DFT (PBEsol) run on iron nickel oxide FeNi2O3 (P-3m1, no. 164), under biaxial strain of +1.6% in the (10-10) plane, other dimensions fixed (remark: not the ground state) finished: net magnetic moment μ = 1.24 μB per atom
DFT (PBEsol) run on niobium manganese nitride NbMnN (I4_1md, no. 109), biaxially strained by -1% in the (001) plane finished: net magnetic moment μ = 0.00 μB per atom
LDA (VWN) run on Co-Pd compound Co2Pd (P-3m1, no. 164), biaxially strained by -2% in the (0001) plane finished: net magnetic moment μ = 1.20 μB per atom
HSE06 hybrid DFT run on FeScO3 (R32) (remark: not the ground state) finished: net magnetic moment μ = 1.00 μB per atom
SCAN run on L10 iron platinum (P4/mmm, no. 123) finished: net magnetic moment μ = 1.75 μB per atom [lab value: net moment = 1.7 μB/atom]
revPBE run on MnO (P42/mmc) (remark: not the ground state) finished: net magnetic moment μ = 1.80 μB per atom
revPBE run on MnCoPtPd (Pmmm), on the lattice of MnCoPtNi finished: net magnetic moment μ = 1.14 μB per atom
DFT (PBEsol) run on FePd (R-3m) finished: net magnetic moment μ = 1.59 μB per atom [lab value: Fe0.5Pd0.5 (alloy, Fm-3m): saturation moment per atom = 1.586 μB]
DFT (PBE) run on chromium tungsten nitride CrWN2 (P-6m2, no. 187) finished: net magnetic moment μ = 0.36 μB per atom
r2SCAN+rVV10 run on Cr2SbTe (P-6m2, no. 187), biaxially strained by -1.2% in the (0001) plane finished: net magnetic moment μ = 1.75 μB per atom
r2SCAN meta-GGA run on Ni-Cu-Al compound Ni6CuAl (P4/mmm, no. 123), [001], [110] shear strain component = +5.4% finished: net magnetic moment μ = 0.32 μB per atom
r2SCAN meta-GGA run on barium ferroniobate (P4/mmm, no. 123) finished: net magnetic moment μ = 0.47 μB per atom
r2SCAN meta-GGA run on Fe-Pt-Ni compound Fe6PtNi (P4/mmm, no. 123) finished: net magnetic moment μ = 2.33 μB per atom
SCAN run on perovskite rubidium cobalt trifluoride finished: net magnetic moment μ = 0.00 μB per atom
r2SCAN meta-GGA run on magnesium lanthanum chromium oxide MgLaCrO4 (P4/nmm, no. 129) finished: net magnetic moment μ = 0.00 μB per atom
DFT (PBE) run on Co-Ag compound CoAg (Pmm2, no. 25), keeping the CoCu lattice finished: net magnetic moment μ = 0.71 μB per atom